C28H24N2O4S4 in P-1
functional: r²SCAN+D3(BJ)
volume per atom: 10 Å³ per atom
measured: volume 10.78 Å³/atom (296 K, diffraction)

AgC2N3 in Cmcm
functional: GGA-PBEsol
electron effective mass m*: 0.39 m_0

Au2Al2SeS3 in C2
functional: HSE
electron effective mass m*: 0.32 m_0

Hg5STe4 in Imm2, +3% (010) biaxial strain
functional: r²SCAN
cell parameter a: 4.708 Å
b-axis lattice constant: 22.28 Å
cell parameter along the c axis: 6.603 Å
crystallographic density Dx: 7.408 g/cm^3
mean nearest-neighbour (NN) spacing: 2.760 Å
min. Hg–1NN distance: 2.612 Å

Ge2Te3 in Pnma
functional: SevenNet-0 (machine-learned potential)
remark: doubtful: it includes the strain energy of another functional's geometry
ΔEf: 0.0 eV atom⁻¹

MgZnSSe in Pm, -1.6% (001) biaxial strain
functional: HSE
calculated minimum vertical band gap: 3.121 eV

Sr3Nb2O8 in R-3m
functional: r²SCAN
directionally averaged hole effective mass (harmonic mean): 2.235 m_0

ScTaC2 in Pmmn, -2% uniaxial strain along [100]
functional: GGA-PBEsol
DOS near EF (about ±0.2 eV): 0.150 states/eV per atom
E(ε) − E(0): 6.617 meV atom⁻¹
σ_uniaxial (tensile > 0): -9.103 GPa

Sr2CaMgCu4P4 in C2/m
functional: r²SCAN
cell parameter a: 17.36 Å
b-axis lattice constant: 4.037 Å
cell parameter along the c axis: 6.983 Å
crystallographic density Dx: 4.572 g/cm^3
mean nearest-neighbour (NN) spacing: 2.547 Å
β (conventional cell): 113.5 °

Hf2ZrSiO8 in Cmm2
functional: GGA-PBEsol
electron effective mass m*: 0.75 m_0

Chevrel-phase NpMo6Se8, +1.5% (0001) biaxial strain
functional: GGA-PBEsol
DOS near EF (about ±0.4 eV): 0.666 states/eV per atom
spin polarization around the Fermi energy: 58.40 %
largest single-site spin moment (m_max): 3.728 Bohr magnetons
E(ε) − E(0): 3.474 meV atom⁻¹
average in-plane normal stress (+ tensile, − compressive): 1.900 GPa

NbPt in R-3m
functional: r²SCAN-L
volume per atom: 17 Å³ per atom

La6InPb2 in P-62m
functional: PET-OMat-S (machine-learned potential)
volume per atom: 35 Å³ per atom

pyrochlore bismuth stannate, +1% (110) biaxial strain
functional: r²SCAN
E(ε) − E(0): 2.207 meV atom⁻¹
average in-plane normal stress (+ tensile, − compressive): 2.887 GPa

TaI3Br in C2/m
functional: SevenNet-0+D3(BJ) (machine-learned potential)
ΔEf: -0.9 eV atom⁻¹

Pb2CdZnSe4 in Pm
functional: GGA-PBEsol
directionally averaged hole effective mass (harmonic mean): 0.544 m_0

Al3Ga3S6TeSe2 in Cm, +2% (001) biaxial strain
functional: HSE
d_max from Te to its first coordination shell: 2.528 Å
relative change in the (001) interplanar spacing: -1.323 %

In2Ga2PAsSb2 in Amm2
functional: MACE-MPA-0 (machine-learned potential)
volume per atom: 29 Å³ per atom

Ga2AlSbSe3 in Cm
functional: GGA-PBEsol
ΔEf: -0.5 eV atom⁻¹

Os2Co3Ge in P-3m1
functional: GGA-PBEsol
DOS near EF (about ±0.2 eV): 1.288 states/eV per atom
spin polarization around the Fermi energy: -21.20 %
largest single-site spin moment (m_max): 0.581 Bohr magnetons
magneto-crystalline anisotropy energy per atom (positive values indicate an easy axis): -0.060 meV atom⁻¹
MAE per unit volume (positive for easy-axis anisotropy): -0.796 MJ/m³
orbital moment m_orb of the most strongly magnetic element: 0.012 Bohr magnetons

Hf2MoMn3 in R-3m
functional: vdW-DF-C09
magnetic moment: 0.5 μB per atom

Ge7Si in Cm, +2.25% uniaxial strain along [100], other dimensions held
functional: Tersoff (force field)
E(ε) − E(0): 5.577 meV atom⁻¹
σ_uniaxial (tensile > 0): 3.537 GPa

perovskite potassium zinc fluoride in Pm-3m, +2.4% (110) biaxial strain
functional: HSE06@PBE
calculated bandgap: 6.1 eV

CO2 (carbon dioxide) in R-3m, at a pressure of 0.5 GPa
functional: HSE06+BSE
binding energy Eb of the lowest-energy direct exciton: 5.091 eV
energy of the lowest optically active exciton: 7.905 eV
lowest photon energy hν with α ≥ 10 μm⁻¹: 7.680 eV
reflectivity at 589 nm: 4.420 %
RI at 589 nm: 1.532
measured: CO2 (cubic) at ambient pressure: refractive index 1.4 (at 589 nm, solid CO2)